First-principles data

DFT (PBE) run on GaAl2Sb3 (P3m1), (11-20) surface, 8.8 Å film finished: theoretical direct gap Eg,dir = 1.146 eV
HSE06 hybrid DFT run on ordered Sn0.25Si0.75C (P3m1), (11-20) surface plane, d_slab = 8.1 Å finished: ionization potential (IP) = 5.4 eV
PBE+D3(BJ) run on MgZn3O4 (Amm2), (010) surface, 7.9 Å film (remark: doubtful: it includes the strain energy of another functional's geometry) finished: surface formation energy = 2.8 J/m²
WC run on full-Heusler Co2FeAl (remark: doubtful) finished: N(E) within ~0.2 eV of EF = 0.258 states/eV per atom, spin polarization P close to the Fermi level = 65.71 %
HSE06@PBE run on cotunnite-type PbF2, (010) surface plane, d_slab = 3.9 Å finished: theoretical direct gap Eg,dir = 5.977 eV [expt.: bulk PbF2 (CaF2 type, Fm-3m): band gap 5.0 eV (approximate)]
DFT (PBEsol) run on YSc2In2N5 (R-3m) finished: theoretical largest eigenvalue gap in the neighborhood of the Fermi level = 1.278 eV, theoretical occupied-unoccupied gap = 1.278 eV
r2SCAN meta-GGA run on Cu2TlSe2 (I4/mmm), (100) surface, 5.7 Å film finished: surface formation energy = 0.4 J/m²
DFT (PBEsol) run on PtPdSi (C2/m) finished: E_form = -0.7 eV per atom
revPBE run on HfSSe (P3m1), isolated sheet, 1-layer (remark: doubtful) finished: electron affinity (EA) = 5.0 eV
PET-MAD-S 1.6 (machine-learned potential) run on Ni2TlS2 (I4/mmm), (101) surface plane, d_slab = 10.7 Å finished: surface formation energy = 0.4 J/m²
PBE+D3 run on InGa2P2As, (100)-oriented film, about 8 Å thick, orientation given in the ordered crystal's axes, with nitrogen in place of the outermost arsenic finished: electron affinity (EA) = 4.2 eV
DFT (PBEsol) run on GeSc2Te4 (I-4m2), (100) surface plane, d_slab = 8.9 Å finished: ionization potential (IP) = 4.9 eV
vdW-DF-cx run on Pd4S (P-421c), (100) surface plane, d_slab = 7.8 Å finished: N(E) within ~0.2 eV of EF = 0.729 states/eV per atom
r2SCAN meta-GGA run on CuZn2GaS4 (I-42m), Ag substituting for Zn, 1 in 8 finished: lattice parameter a = 5.358 Å, unit-cell parameter c = 10.75 Å, mean dopant–neighbour distance over the 4 closest atoms = 2.473 Å, per-atom volume change ΔV/V0 = 1.153 %
DFT (PBEsol) run on ordered Zr0.5Ti0.5O2 (Pmma), niobium substitutional on titanium (Nb_Ti), 25% Nb substitution finished: lattice parameter a = 3.927 Å, unit-cell parameter b = 3.905 Å, unit-cell parameter c = 10.15 Å, mean dopant–neighbour distance over the 6 closest atoms = 1.999 Å, per-atom volume change ΔV/V0 = 1.514 %
r2SCAN meta-GGA run on SrCu2O3 (Cmmm), neutral strontium monovacancy (V_Sr), 36-atom host supercell, chemical potentials taken from the elemental phases finished: E_f = 6.3 eV
revPBE run on IrPt3GeSi3 (Pm) finished: N(E) within ~0.4 eV of EF = 0.244 states/eV per atom
DFT (PBEsol) run on In2AlAs2Sb (P3m1), (11-20) surface, 8.6 Å film finished: electron affinity (EA) = 4.0 eV
DFT (PBE) run on B2 ScCd (Pm-3m), (110) surface, 7.4 Å film (remark: doubtful: it includes the strain energy of another functional's geometry) finished: surface formation energy = 1.1 J/m²
DFT (PBEsol) run on LiSc3 (Pm-3m) finished: E_form = 0.2 eV per atom
r2SCAN+D3(BJ) run on Bi2Te2Se (R3m), isolated sheet, 2L finished: theoretical band gap Eg = 0.8 eV [expt.: bulk Bi2Te2Se (tetradymite, rhombohedral, R-3m): band gap 0.26 eV (powder, 300 K, diffuse reflectance FT-IR)]
DFT-LDA run on CoGa3 (P42/mnm), (100) surface plane, d_slab = 12.5 Å (remark: doubtful: it includes the strain energy of another functional's geometry) finished: surface formation energy = 1.8 J/m²
DFT-LDA run on θ-Al2O3 (C2/m), nitrogen substitutional on oxygen (N_O) (site 2 of 3), 16.7% N substitution finished: cell spin magnetic moment = 1 μB, largest local spin magnetic moment μ_spin = 0.274 μB
DFT (PBEsol) run on Li4CaPbTa4O14 (Cmmm) (remark: doubtful: the cell and its end members may not have kept one structure) finished: E_mix (ref. Li2PbTa2O7 and Li2CaTa2O7, both I4/mmm) = 2.434 meV/atom